[GW (G0W0 from LDA)] MgO, uniaxial strain ∥ [111]: +3%, transverse dimensions constant: computed lowest direct bandgap = 7.055 eV [lab value: unstrained MgO (rock salt, Fm-3m): band gap 7.7 eV]
[PET-OMat-S+D3(BJ) (machine-learned potential)] MgZnHg6SeSTe6 (R3m), -1.5% (0001) biaxial strain: volume per atom = 31.1 Å^3/atom
[GW (G0W0 from LDA)] Mo2S3Se (P3m1) (remark: doubtful): computed band gap = 1.10 eV [lab value: Mo2S3Se (alloy, P63/mmc): optical gap 1.79 eV (1 layer, photoluminescence)]
[PBE] CV2 (P-3m1): volume per atom = 11.0 Å^3/atom [lab value: CV2 (Pbcn): volume 10.99 Å³/atom (diffraction)]
[rigid-ion Morse (force field)] ZnSiO3 (Imm2): volume per atom = 9.1 Å^3/atom [lab value: ZnSiO3 (C2/c): volume 11.05 Å³/atom (diffraction)]
[PBEsol] CaCu5-type YCo5, +1.5% (0001) biaxial strain: ε⊥ (normal to the (0001) plane) = -1.226 %
[PET-MAD-S 1.6 (machine-learned potential)] Pb3PtS8 (R-3m): bulk elastic modulus = 38 GPa
[PBE+D3(BJ)] SnCuO2 (P4mm): density = 5.718 g cm⁻³, mean distance to the closest neighbouring atom = 2.028 Å, lattice parameter a = 3.836 Å, lattice constant c = 4.228 Å, average distance from the Cu site to its 4 nearest neighbors = 1.950 Å
[PBE+D3(BJ)] Ta2WReS8 (Pmm2), -1% biaxial strain in the (010) plane: computed band gap = 0.00 eV
[PET-OMat-S (machine-learned potential)] TaNbI8 (P422) (remark: doubtful: it relaxed to a cell whose proportions differ from the given one's by over 8%): formation energy from the elements = -0.52 eV atom⁻¹
[PBE] Ag3Cu3SnP (Pmm2): volume per atom = 16.2 Å^3/atom
[r2SCAN] RbNa2Ni2F7 (I4/mmm): maximum local spin moment = 1.730 Bohr magnetons
[PBEsol] In2GeSiO7 (Cm): Debye characteristic temperature from elastic data = 443.7 K
[LDA] Nb3TiO8 (Cmmm): D(E) averaged from about 0.4 eV below to about 0.4 eV above EF = 0.524 states/eV per atom
[PBEsol] AuAgTl6 (R-3m) (remark: doubtful: it includes the strain energy of another functional's geometry): formation energy from the elements = 0.14 eV atom⁻¹
[PBEsol] Sn2GeSi3N8 (Pm), +2.25% (001) biaxial strain: lattice parameter a = 8.096 Å, b = 3.165 Å, lattice constant c = 7.949 Å, density = 4.687 g cm⁻³, mean distance to the closest neighbouring atom = 1.808 Å, distance from germanium to the closest atom in its first coordination shell = 1.811 Å
[GFN1-xTB (tight binding)] SiC (P3m1): average electron effective mass = 0.60 m0 [lab value: SiC (α, P63mc): electron mass 0.6 m_e (averaged effective mass)]
[LDA] 1T-HfSe2 (P-3m1), +1.5% biaxial strain in the (0001) plane (remark: without LO-TO splitting): maximum zone-center phonon frequency (no LO-TO splitting) = 212 cm-1
[PBE] MnPd3Ge2 (Pnma): maximum local spin moment = 3.630 Bohr magnetons
[r2SCAN+rVV10] InGa3AlP5 (Cm), on the lattice of InGa3AlAs5: average electron effective mass = 0.07 m0
[PBEsol] cubic pyrochlore Sc2Ge2O7, +0.8% (111) biaxial strain: E_strained − E_unstrained = 1.512 meV/atom, average in-plane stress (σxx + σyy)/2 (tensile > 0) = 3.196 GPa
[r2SCAN] CaBe2As2 (P-3m1): volume per atom = 17.7 Å^3/atom
[PBE] Ba3NbTi2O9 (P4/mmm): density = 6.162 g cm⁻³, mean distance to the closest neighbouring atom = 2.175 Å, lattice parameter a = 4.059 Å, lattice constant c = 12.18 Å, average distance from the Nb site to its 6 nearest neighbors = 2.025 Å
[LDA] zinc-blende AlAs (F-43m), -3% biaxial strain in the (001) plane: E_strained − E_unstrained = 14.81 meV/atom, average in-plane stress (σxx + σyy)/2 (tensile > 0) = -3.634 GPa